Simulation summary

1. Hf3FeIr2 (P4/mmm), -2.4% biaxial strain in the (001) plane: SOGGA (remark: doubtful) net moment 0.13 μB/atom
2. Na2Zn2GeSn (P-6m2): HSE06 volume 21.3 Å³/atom
3. Zr3Ti3N (P1), under 4.5 GPa: r²SCAN volume 17.5 Å³/atom
4. HfMnRhFe (P4_222): SevenNet-l3i5 (machine-learned potential) energy of formation -0.32 eV/atom
5. USbBi (P4/nmm): r²SCAN (remark: doubtful: the cells may be in different spin or electronic states, so their differences needn't come from the stated change) net moment 0.71 μB/atom
6. Mn3Ga (P6_3/mmc), under 4 GPa: PBEsol (remark: not the ground state) volume 11.1 Å³/atom
7. BaMnSb2 (P4/nmm), using the SrMnSb2 cell parameters: EV93 theoretical band gap 0.00 eV
8. Y4Pt4Ga (C2/m): LDA density of states within about 0.2 eV of the Fermi level 0.639 states/eV per atom
9. Al2TeSe4 (C2/m): rVV10 lowest optical phonon at the zone centre (negative if imaginary) 53.03 cm⁻¹
10. BiVCl6 (R-3), under uniaxial strain of +2% in the [0001] direction: HSE06 largest spin moment on one atom 1.880 μB
11. Ta3Pd2 (I4/mmm), (100) plane strained biaxially by +1.5%: WC density of states within about 0.2 eV of the Fermi level 0.704 states/eV per atom
12. Sr2Cu2O5 (Pbam), under uniaxial strain of -3% in the [001] direction, other dimensions fixed: PBEsol+DMFT theoretical band gap 0.00 eV
13. Mg2Cd4Se4TeS (Cm): HSE06 theoretical smallest direct gap 2.010 eV, hole mass (harmonic mean over directions) 0.396 m_e
14. C5H5NO3 (Pnma), at 2 GPa: SevenNet-0+D3(BJ) (machine-learned potential) lowest optical phonon at the zone centre (negative if imaginary) -73.91 cm⁻¹
15. RhGe (Pnma): r²SCAN volume 15.1 Å³/atom; vs experiment: volume 15.01 Å³/atom (diffraction)
16. MnCo (Pm-3m): MGGAC density of states within about 0.2 eV of the Fermi level 0.750 states/eV per atom, mean Fermi velocity 3.758 10⁵ m/s, spin polarisation near the Fermi level 79.07 %, largest spin moment on one atom 3.127 μB
17. Zr3NiO (Cmcm), +1.5% biaxial strain in the (010) plane: r²SCAN (remark: doubtful: the average over energy may be far from the value at the Fermi level itself, and can even change the other way) density of states within about 0.2 eV of the Fermi level 0.663 states/eV per atom
18. Ag2CuIn2 (C2/m): LDA theoretical band gap 0.00 eV
19. MgLu2S3 (P-3m1): HSE03 elastic constant C33 143.7 GPa, elastic constant C44 65.41 GPa, Poisson's ratio (Hill average) 0.279, longitudinal speed of sound in a polycrystal 4.763 km/s, transverse speed of sound in a polycrystal 2.638 km/s, elastic Debye temperature 327.8 K
20. wurtzite CdTe (P6_3mc), +3% shear, axes [0001] and [11-20]: r²SCANh theoretical band gap 1.65 eV; vs experiment: CdTe (P63mc): band gap 1.47 eV (film, UV-Vis absorption)
21. Hg5Se4Te (Immm): PBEsol theoretical band gap 0.00 eV
22. PbSi4O9 (C2): r²SCAN+rVV10 (remark: doubtful) hole mass (harmonic mean over directions) 2.528 m_e
23. C12H14MnN4O14 (P-1): HSE06 theoretical band gap 0.84 eV
24. LaAu2ZnPb (P4/nmm): MACE-MPA-0 (machine-learned potential) lowest optical phonon at the zone centre (negative if imaginary) -44.45 cm⁻¹
25. Pt8Cd (I4/mmm): revTPSS density of states within about 0.2 eV of the Fermi level 1.058 states/eV per atom
26. Ba2Ag2HfS5 (C2/m): DD-RSH-CAM+SOC theoretical band gap 1.59 eV
27. OsO2F4 (P61): PET-OMAD-S+D3(BJ) (machine-learned potential) lowest optical phonon at the zone centre (negative if imaginary) 12.37 cm⁻¹
28. Hf4Zr2InBi2 (Amm2): r²SCAN density of states within about 0.2 eV of the Fermi level 0.360 states/eV per atom
29. CF2OS (P2_1/c), (010)-plane biaxial strain: -2.25%, cell clamped out of plane: r²SCAN+D3(BJ) mean electron mass 3.24 m_e
30. Cs2TeCl4I2 (I4/m): PET-OMat-S (machine-learned potential) energy of formation -1.33 eV/atom
31. LaPt2Al2 (P4/nmm): SevenNet-0 (machine-learned potential) (remark: without LO-TO splitting) top optical phonon 273 cm-1
32. Sb4S3 (R-3m): LDA (remark: doubtful: it includes the strain energy of another functional's geometry) energy of formation -0.30 eV/atom